## Fe3Ir (#71)
r²SCAN results
magnetic moment: 2.37 μ_B/atom

## magnesium silicon nitride (#8), in the unit cell of MgGeN2
GW (G0W0@HSE06) results
calculated E_g^dir: 4.220 eV
lab value: MgSiN2 (Pna21): smallest direct gap = 6.35 eV (film, optical transmittance)

## epsilon-cobalt (#213), biaxially strained by -4.5% in the (110) plane, cell otherwise fixed
GGA-PBEsol results
mean nearest-neighbour (NN) spacing: 2.249 Å
min. Co–1NN distance: 2.168 Å
longest Co–neighbour distance in the first coordination sphere: 2.548 Å

## SnSi6C2Ge5 (#160), under 4.5 GPa pressure
r²SCAN results
ΔV/V: -4.263 %

## CuAlS2 (Pmn21)
GGA-PBEsol results
calculated E_g^dir: 0.437 eV
lab value: CuAlS2 (I-42d): band gap = 3.5 eV (optical absorption and thermoreflectance)

## FeNi9Zn2 (#123), -1% (001) biaxial strain
GAM results
magnetic moment: 0.61 μ_B/atom

## Fe6Co2MnNi (#99), P4mm ordering, 0% unlike pairs
PET-OMat-S (machine-learned potential) results
volume per atom: 11.4 Å³/atom

## Mn6CoNi3 (#99)
GGA-PBEsol results
remark: doubtful
density: 9.020 g/cm³
mean nearest-neighbour (NN) spacing: 2.429 Å
unit-cell edge length a: 2.430 Å
c-axis length: 17.60 Å
mean bond length between the Mn site and its 12 nearest neighbours: 2.447 Å

## Ta2WSiC4 (#156)
GGA-PBEsol results
volume per atom: 12.7 Å³/atom

## ScCuV2O7 (#5)
PBEsol+U results
remark: doubtful
CBM effective mass: 1.71 m_e

## Mg3Zn3S2Se4 (Cm)
MACE-MPA-0 (machine-learned potential) results
formation energy from the elements: -1.03 eV atom⁻¹

## Hf2FePdP2 (#115)
r²SCAN results
volume per atom: 16.4 Å³/atom